Simulation summary

formula & space group & experiment & theory & remark & result \\
\hline
MgTa₂O₆ (magnesium ditantalate) & P4₂/mnm & a = 4.719, c = 9.213 Å (polycrystal, X-ray diffraction) & HSEsol & - & length of lattice vector a 4.692 angstrom; lattice constant c 9.138 angstrom \\
CaTaO2N & Pmc21 & - & r2SCAN+D3 & - & cell volume per atom 12.1 Å^3/atom \\
CsSnI₃ (caesium tin iodide) & Pnma & - & SCAN & it relaxed far from the starting structure & calculated min. direct gap 0.81 eV \\
manganese(II) aluminate spinel & Fd-3m & ordered moment 3.91 μB (cubic, for Mn, 4.2 K) & vdW-DF-cx & - & Mn spin moment 3.84 Bohr magnetons \\
hexagonal GePd₂ & P-62m & - & r2SCAN meta-GGA & - & cohesive energy (E_c) 4.55 eV atom⁻¹ \\
Cs3Cu2I5 & Pnma & optical gap 4.1 eV (300 K, lowest peak of the photoluminescence excitation spectrum) & r2SCAN-L & - & calculated min. direct gap 2.71 eV \\
K₄Nb₆O₁₇ (tetrapotassium hexaniobate) & Pna2₁ & - & r2SCAN0 & - & formation enthalpy -2.83 eV atom⁻¹ \\
fcc Ir & Fm-3m & bulk modulus 355 GPa (fcc) & optB86b-vdW & - & bulk elastic modulus 368 GPa \\
SrCrO₄ (strontium chromate(VI)) & P2₁/c & volume 14.26 Å³/atom (diffraction) & PBE0 & - & cell volume per atom 14.5 Å^3/atom \\
YCl₃ (yttrium trichloride) & C2/m & - & r2SCAN0 & - & calculated bandgap 7.31 eV \\
SrGa₂S₄ (strontium gallium sulfide) & Fddd & - & PBE0 & - & formation enthalpy -1.34 eV atom⁻¹ \\
C54-titanium disilicide & - & a = 4.8, b = 8.268, c = 8.552 Å (diffraction, on the paper's own axes) & DFT-LDA & - & length of lattice vector a 4.725 angstrom; length of lattice vector b 8.124 angstrom; lattice constant c 8.439 angstrom \\
BrFeO₅Te₂ & P2₁/c & - & AM05 & - & length of lattice vector a 13.471 angstrom; length of lattice vector b 6.628 angstrom; lattice constant c 14.385 angstrom; β angle 108.19 ° \\
NaP₂S₆Sm & P2₁/c & - & B3LYP & 4f levels left out & calculated bandgap 4.03 eV \\
SrMn2As2 & P-3m1 & - & DFT-LDA & - & cell volume per atom 19.7 Å^3/atom \\
AgIO₃ (silver(I) iodate) & Pca2₁ & formation enthalpy -40.9 kcal/mol (298 K) & optB86b-vdW & - & formation enthalpy -0.37 eV atom⁻¹ \\
CoGa₃ & P4₂/mnm & a = 6.237, c = 6.435 Å (diffraction) & MS2 & - & length of lattice vector a 6.167 angstrom; lattice constant c 6.367 angstrom \\
Mg2Si & Fm-3m & formation enthalpy -67 kJ/mol & BEEF-vdW & - & formation enthalpy -0.13 eV atom⁻¹ \\
Cs₂Sb & Pnma & volume 46.27 Å³/atom (diffraction) & HSEsol & - & cell volume per atom 46.9 Å^3/atom \\
Sn₂P₂Se₆ (tin hexaselenohypodiphosphate) & P2₁/c & volume 25.23 Å³/atom (diffraction) & rVV10 & - & cell volume per atom 26.7 Å^3/atom \\
RhSn₂ & I4/mcm & - & r2SCAN meta-GGA & - & formation enthalpy -0.35 eV atom⁻¹ \\
C14 HfMn2 & P63/mmc & formation enthalpy -60.9 kJ/mol (powder, high-temperature direct synthesis calorimetry) & vdW-DF3-opt2 & - & formation enthalpy -0.30 eV atom⁻¹ \\
RbSe₂Tb & R-3m & volume 30.37 Å³/atom (153 K, diffraction) & MS2 & - & cell volume per atom 30.4 Å^3/atom \\
Nb5Ge3 & I4/mcm & - & BLYP & - & cell volume per atom 17.6 Å^3/atom \\
CeIn₅Rh & P4/mmm & C11 146.7 GPa (tetragonal HoCoGa5 type, single crystal, 300 K, resonant ultrasound spectroscopy), C12 45.8 GPa (tetragonal HoCoGa5 type, single crystal, 300 K, resonant ultrasound spectroscopy), C13 54 GPa (tetragonal HoCoGa5 type, single crystal, 300 K, resonant ultrasound spectroscopy) & DFT-LDA & - & shear modulus (isotropic average) 48.6 GPa; polycrystalline Young's modulus E 123 GPa; effective isotropic Poisson ratio 0.269; elastic tensor component C11 158 GPa; elastic tensor component C12 44.8 GPa; elastic tensor component C13 62.0 GPa \\
cubic cobaltosic oxide & - & a = 8.126 Å (spinel) & PBE0 & - & length of lattice vector a 8.054 angstrom \\
C15 Ir₂Lu & - & volume 17.18 Å³/atom (diffraction) & HSEsol & - & cell volume per atom 16.9 Å^3/atom \\
O₆RbTe₂Y & Pnma & - & revPBE & - & formation enthalpy -1.76 eV atom⁻¹ \\
AgCs₂S₄V & Fddd & - & SCAN & - & calculated min. direct gap 1.80 eV \\
rock salt barium monoselenide & - & - & DFT (PBEsol) & - & shear modulus (isotropic average) 22.8 GPa; polycrystalline Young's modulus E 57.6 GPa; effective isotropic Poisson ratio 0.262; elastic tensor component C11 93.6 GPa; elastic tensor component C12 13.8 GPa; elastic tensor component C13 13.8 GPa \\
SmPd2Al3 & P6/mmm & volume 17.76 Å³/atom (diffraction) & PBE+D3 & - & cell volume per atom 17.5 Å^3/atom \\
YPtSb & F-43m & volume 23.05 Å³/atom (diffraction) & MS2 & - & cell volume per atom 23.4 Å^3/atom \\